{"formula": "NbGa3", "sg": "I4/mmm", "xc": "r2SCAN+rVV10", "V/N [Å³ per atom]": 15.5, "expt.": "volume 15.65 Å³/atom (293 K, diffraction)"}
{"formula": "CeThO₄", "sg": "Pmmn, #59", "xc": "r²SCAN", "V/N [Å³ per atom]": 14.0}
{"formula": "RbBiSiO₅", "sg": "Pna2₁, #33", "xc": "r²SCAN", "V/N [Å³ per atom]": 15.8}
{"formula": "weberite-type La3TaO7", "sg": "Cmcm", "xc": "r2SCAN+rVV10", "V/N [Å³ per atom]": 15.1}
{"formula": "VFeB₆", "sg": "Pmn2₁, #31", "xc": "r²SCAN", "V/N [Å³ per atom]": 7.4}
{"formula": "SiO₂", "sg": "C2/m, #12", "xc": "r2SCAN+rVV10", "V/N [Å³ per atom]": 16.8, "expt.": "volume 19.52 Å³/atom (340 K, diffraction)"}
{"formula": "Sn₂GeO₆", "sg": "P321, #150", "xc": "r²SCAN", "V/N [Å³ per atom]": 11.0}
{"formula": "LaMoN₃", "sg": "Pna2₁, #33", "xc": "r²SCAN", "V/N [Å³ per atom]": 13.1}
{"formula": "LiZn2InTe4", "sg": "I-4", "xc": "HSE06", "V/N [Å³ per atom]": 30.8}
{"formula": "LiMgZnGaTe₄", "sg": "I-4, #82", "xc": "HSE06+D3", "V/N [Å³ per atom]": 28.7}
{"formula": "Mg₁₂TeS₁₁", "sg": "P2/m, #10", "xc": "r²SCAN", "V/N [Å³ per atom]": 18.3}
{"formula": "Sr2Ir3O8", "sg": "C2/m", "xc": "r2SCAN+rVV10", "V/N [Å³ per atom]": 13.8}
{"formula": "NaMg₆AlGe₃O₁₃(OH)F", "sg": "P-1, #2", "xc": "r²SCAN", "V/N [Å³ per atom]": 11.0}
{"formula": "RbAgIn₂O₄", "sg": "P-3m1, #164", "xc": "r²SCAN", "V/N [Å³ per atom]": 15.2}
{"formula": "Mg₃Ru(SO₄)₄", "sg": "Cmcm, #63", "xc": "HSE06", "V/N [Å³ per atom]": 11.2}
{"formula": "Ir₄Sn₅", "sg": "P-4c2, #116", "xc": "r²SCAN", "V/N [Å³ per atom]": 20.0}